Calculated properties

Compound  Space group  Case  Method  Remark  Highest zone-center phonon [cm⁻¹]  lab value
Sn5S2Se2Te  R3m  +1.2% biaxial strain in the (10-10) plane  PET-OMat-S (machine-learned potential)  without LO-TO splitting  213  -
hexagonal chromium disilicide  -  +4.5% uniaxial deformation along [112̄0], cell otherwise fixed  MACE-MPA-0 (machine-learned potential)  without LO-TO splitting  397  unstrained CrSi2 (P6422): highest zone-centre phonon = 456 cm⁻¹ (single crystal, 295 K, circularly polarised Raman)
Sr2CoO3  Immm  -  rigid-ion Morse (force field)  doubtful: it relaxed to a cell whose proportions differ from the given one's by over 8%; without LO-TO splitting  551  -
ThSe₂Cl₂  C2/m, no. 12  -3% isotropic strain within the (001) plane  r2SCAN+D3(BJ)  without LO-TO splitting  296  -